Formula  Symmetry  Case  Theory  Remark  Result  experiment
Ni6Cd3Sn2  C2/m  -  r²SCAN  -  formation energy per atom -0.05 eV per atom  -
Cu<sub>15</sub>O<sub>16</sub>  C2/m  -  r²SCAN  -  formation energy per atom -0.73 eV per atom  -
Ta2C  Pbcn  (110) surface  r²SCAN  -  surface energy σ 3.55 J/m2  -
ZnAl2SiN4  Pmn21  (230) surface  r²SCAN  -  surface energy σ 2.23 J/m2  -
Ag2CuVO4  Cc  -  r²SCAN  -  net spin moment 0.00 μ_B/atom  -
NaNi<sub>34</sub>Zn<sub>23</sub>GaGe<sub>5</sub>  Cmmm  (001) surface  RPBE  -  RPBE adsorption energy of O 0.38 eV; RPBE-calculated adsorption energy E<sub>ads</sub> for CO -1.32 eV; RPBE ΔΔE_ads (O − CO) 1.70 eV  -
chalcopyrite silver aluminium diselenide  -  -  HSE  -  calculated direct band gap 2.32 eV; bandgap calculated with spin–orbit coupling (SOC) 2.28 eV  band gap = 2.7 eV (powder, diffuse reflectance), band gap = 2.55 eV
barium orthoborate  R-3c  -  r²SCAN  -  ρ 4.98 g cm⁻³; E<sub>compound</sub> − E<sub>competing</sub> phases 7 meV/atom; atomization energy per atom 6.25 eV per atom  -
HfZn  R-3m  (01-18) surface  r²SCAN  -  surface energy σ 1.94 J/m2  -
BaMn<sub>3</sub>Co<sub>8</sub>Sn<sub>3</sub>Sb<sub>2</sub>  P4/mmm  -  r²SCAN  -  surface energy of the most stable facet and termination 0.43 J/m2; WF of the most easily formed facet in its most stable termination 1.90 eV  -
CuP  Pbca  -  r²SCAN  -  modulus of elasticity in shear 55 GPa; Young's modulus of elasticity 141 GPa  -
Cu<sub>2</sub>Te<sub>3</sub>  C2/m  (111) surface  r²SCAN+rVV10  -  WF 4.83 eV  -
PrAl3C3  P-6m2  -  r²SCAN  -  ρ 4.65 g cm⁻³; E<sub>compound</sub> − E<sub>competing</sub> phases 6 meV/atom  -
diantimony tritelluride  P2<sub>1</sub>/m  -  r²SCAN+D4  -  atomic volume 34.2 Å^3/atom  Sb2Te3 (R-3m): volume = 31.24 Å³/atom (diffraction)
InGaSbAs  P3m1  -  r²SCAN+rVV10  -  B<sub>0</sub> 57 GPa  -
CaMnPt<sub>6</sub>Al<sub>2</sub>  I4/mmm  (101) surface  r²SCAN  -  WF 3.81 eV  -
Ti8O2N3  C2/m  (20-1) surface  the study of adsorption in HSE06+D4 (starting from r²SCAN's structures)  -  H* adsorption energy ΔE<sub>ads</sub> (hybrid DFT, HSE06+D4) -1.05 eV  -
PrLuO3  Pnma  -  r²SCAN+rVV10  -  formation energy per atom -3.78 eV per atom  -
Ni3AuN  Pm-3m  (100) surface  GGA-PBEsol  -  surface energy σ 1.65 J/m2  -
Cs2PtTe2S  P-1  (001) surface  r²SCAN+rVV10  -  semilocal IP 3.14 eV; electron affinity (semilocal DFT) 2.01 eV  -
Sc3Ag2Zn2  I4/mmm  -  r²SCAN  -  atomic volume 18.5 Å^3/atom  -
Ti<sub>26</sub>Ta<sub>3</sub>Nb<sub>3</sub>N<sub>32</sub>  R32  -  r²SCAN  -  ρ 6.71 g cm⁻³; E<sub>compound</sub> − E<sub>competing</sub> phases 43 meV/atom; atomization energy per atom 6.76 eV per atom; DOS at E<sub>F</sub> 0.42 per eV per atom  -
Ag<sub>2</sub>CdSnSe<sub>3</sub>S  Cm  -  r²SCAN+rVV10  -  B<sub>0</sub> 53 GPa  -
Ag4CrSn3Te8  R-3m  -  r²SCAN  -  ρ 7.17 g cm⁻³; E<sub>compound</sub> − E<sub>competing</sub> phases 37 meV/atom; atomization energy per atom 2.88 eV per atom; DOS at E<sub>F</sub> 0.26 per eV per atom  -
Na<sub>3</sub>Sr<sub>2</sub>TaO<sub>6</sub>  Fddd  (103) surface  r²SCAN  -  adsorption energy of intact H<sub>2</sub> (r²SCAN) -0.08 eV  -
Li<sub>2</sub>InGaTe<sub>2</sub>Se<sub>2</sub>  C2  Sb incorporated on the Te sublattice  the study of a defect (r²SCAN+rVV10, against HSE06's band edges)  -  defect formation enthalpy at mid-gap E<sub>F</sub> under the growth conditions most favourable to the defect 1.17 eV  -
LaSn<sub>4</sub>Te<sub>2</sub>  P-3m1  -  r²SCAN  -  net spin moment 0.00 μ_B/atom  -
WIr<sub>8</sub>Pb  I4/mmm  -  r²SCAN  -  B<sub>0</sub> 124 GPa  -
lithium tetrasilicate  C2/c  -  r²SCAN  -  calculated band gap E<sub>g</sub> 6.10 eV  -
Cu<sub>2</sub>Si<sub>2</sub>O<sub>5</sub>  C2  -  r²SCAN+U+rVV10  with most of the surface rearranged  ECS flatness 1.16; largest {hkl} Wulff area fraction 42 %; weighted surface energy γ̄ (Wulff shape) 0.51 J/m2; energy of formation of a 5 nm nanocrystal -2.099 eV per atom  -
Ir3BeSi2  P-3m1  -  r²SCAN  -  maximum atomic magnetic moment μ<sub>max</sub> 0.28 μB; μ<sub>0M</sub> 0.14 T; magnitude of the spin polarization at the Fermi level 71 %; energy of the lowest non-ferromagnetic order relative to the ferromagnetic state 8 meV per magnetic atom  -
BaAuH  P4/nmm  (101) surface  r²SCAN  -  ionization energy 3.79 eV  -